Simulation summary

Task: estimate the DFT (r2SCAN) result for tetragonal Ga₂SnTe (space group #122) (remark: doubtful: the gap is so narrow that the bands may be inverted).
Answer: hole mass (harmonic mean over directions) 0.054 m_e

Q: What does DFT (PBEsol) give for monoclinic Hf₆SiGe₅ (space group #5)?
A: The energy of formation is -0.74 eV/atom.

Task: estimate the vdW-DF2 result for rhombohedral InAl₃P₂As₂ (space group #160).
Answer: volume 25.1 Å³/atom

Task: estimate the DFT (r2SCAN) result for Y4SnBiS2 (space group P2/m).
Answer: elastic Debye temperature 294.7 K

Q: What does r2SCAN+D3(BJ) give for tetragonal BiPOS₂ (space group #129) (external pressure of 2 GPa)?
A: The lattice constant a is 3.701 Å, the lattice constant c is 12.79 Å, the density is 6.068 g/cm³, the mean distance to the nearest neighbour is 2.263 Å, the shortest distance from S to its first shell of neighbours is 2.063 Å and the longest distance from S to its first shell of neighbours is 2.625 Å.

Task: estimate the rev-vdW-DF2 result for trigonal ZrHfSnS₆ (space group #156) (remark: without LO-TO splitting).
Answer: top optical phonon 350 cm-1

Q: What does DFT (r2SCAN) give for rhombohedral MgLa₂SiO₆ (space group #148) ((0001) plane strained biaxially by -3.6%, remaining dimensions unchanged)?
A: The mean electron mass is 0.56 m_e.

Q: What does evGW0@r2SCAN give for rhombohedral MgHg₃S₄ (space group #160) ((0001) biaxial strain, ε = +0.8%)?
A: The theoretical band gap is 0.77 eV.

Task: estimate the HISS result for tetragonal Sc₂PtCu₂ (space group #139).
Answer: density of states within about 0.2 eV of the Fermi level 0.330 states/eV per atom

Task: estimate the DFT-LDA result for triclinic C₃H₂₀Cl₂N₂O₅Pt (space group #2) (external pressure of 1.5 GPa).
Answer: volume 7.4 Å³/atom
As measured, C3H20Cl2N2O5Pt (P-1) at ambient pressure has a volume of 9.32 Å³/atom (150 K, diffraction).

Task: estimate the DFT (PBEsol) result for orthorhombic ZrTa₄Mo (space group #38).
Answer: density of states within about 0.2 eV of the Fermi level 1.318 states/eV per atom

Q: What does HSE06+D3 give for montroydite (HgO) (space group Pnma) (-0.8% biaxial strain in the (010) plane)?
A: The theoretical band gap is 2.66 eV.
As measured, unstrained HgO (Pnma) has a band gap of 1.9 eV (powder).

Task: estimate the DFT (PBEsol) result for tetragonal Cs₃SO₄F (space group #140).
Answer: elastic constant C33 49.64 GPa, elastic constant C44 14.65 GPa, Poisson's ratio (Hill average) 0.296, longitudinal speed of sound in a polycrystal 3.134 km/s, transverse speed of sound in a polycrystal 1.686 km/s and elastic Debye temperature 204.1 K

Task: estimate the r2SCAN+SOC result for hexagonal Co₂B (space group #194).
Answer: density of states within about 0.2 eV of the Fermi level 0.399 states/eV per atom, largest spin moment on one atom 1.329 μB and largest orbital moment on one atom, in size 0.045 μB
Experimentally, Co2B (tetragonal CuAl2-type, I4/mcm) has an ordered moment of 0.8 μB (for Co).

Task: estimate the DFT (r2SCAN) result for orthorhombic Pt₅Rh₂Al₇ (space group #65).
Answer: density of states within about 0.4 eV of the Fermi level 0.369 states/eV per atom

Q: What does rev-vdW-DF2 give for monoclinic GeClBr (space group #12) (external pressure of 6 GPa)?
A: The hole mass (harmonic mean over directions) is 0.608 m_e.

Q: What does DFT (r2SCAN) give for tetragonal BaAg₂AlS₄ (space group #121)?
A: The energy of formation is -1.13 eV/atom.

Q: What does DFT (r2SCAN) give for monoclinic SrCaSe₄ (space group #12)?
A: The bulk modulus is 47 GPa.

Q: What does WC give for orthorhombic SnGeSeTe (space group #47) (external pressure of 1 GPa)?
A: The theoretical band gap is 0.00 eV.

Task: estimate the hybrid DFT (HSE06) result for tetragonal CrRu₂Ni₉ (space group #123).
Answer: density of states within about 0.4 eV of the Fermi level 0.190 states/eV per atom, spin polarisation near the Fermi level 31.31 % and largest spin moment on one atom 3.367 μB

Task: estimate the hybrid DFT (HSE06) result for hexagonal Mn₃ZnGe₂ (space group #191) (remark: doubtful: it includes the strain energy of another functional's geometry).
Answer: energy of formation 0.40 eV/atom

Task: estimate the DFT (r2SCAN) result for monoclinic W₂P₃ (space group #12).
Answer: volume 15.6 Å³/atom

Q: What does DFT (r2SCAN) give for orthorhombic Ag₂HgSiS₂Te₂ (space group #39)?
A: The volume is 27.7 Å³/atom.

Task: estimate the DFT (PBEsol) result for monoclinic CdWSe₄ (space group #13) (at the lattice parameters of MgWSe₄).
Answer: density of states within about 0.4 eV of the Fermi level 0.353 states/eV per atom